Calculations on Mo2TaTe8Ti [No. 25] with vdW-DF2 yield a calculated band gap of 0.00 eV.
Calculations on CMoW2 [No. 63] with SCAN yield a calculated band gap of 0.00 eV.
With r2SCAN, we obtain for Ge2H2S3 [No. 148] (at a pressure of 6 GPa) a calculated band gap of 2.17 eV.
With B3LYP, we obtain for C4GeN4O4 [No. 14] (lattice parameters set to C4N4O4Si values) a calculated band gap of 7.04 eV.
Calculations on CPb2Sc4 [No. 139] with HSEsol yield a calculated band gap of 0.00 eV.
Calculations on Mo3O8Pb [No. 71] with HSE06 yield a calculated band gap of 0.00 eV.
Calculations on Au2CuTa [No. 123] with PBEsol+SOC yield a calculated band gap of 0.00 eV.
Calculations on Cl4Os [No. 65] (+2% biaxial strain parallel to (001), zero out-of-plane strain) with GW (G0W0 from r2SCAN) yield a calculated band gap of 2.42 eV.
Calculations on Br [Cmce] with r2SCANh yield a calculated band gap of 2.38 eV.
Calculations on BaGa2HfO6 [No. 148] with WC yield a calculated band gap of 3.47 eV.
With HSE06, we obtain for GaIn4N5 [No. 82] ((001) in-plane biaxial strain of +1.2%) a calculated band gap of 0.79 eV. In experiments on Ga0.2In0.8N (alloy, P63mc), the band gap is 0.98 eV (film, 10 K, photoluminescence).
Calculations on CdMnSSe [No. 25] with PBE0 yield a calculated band gap of 2.23 eV.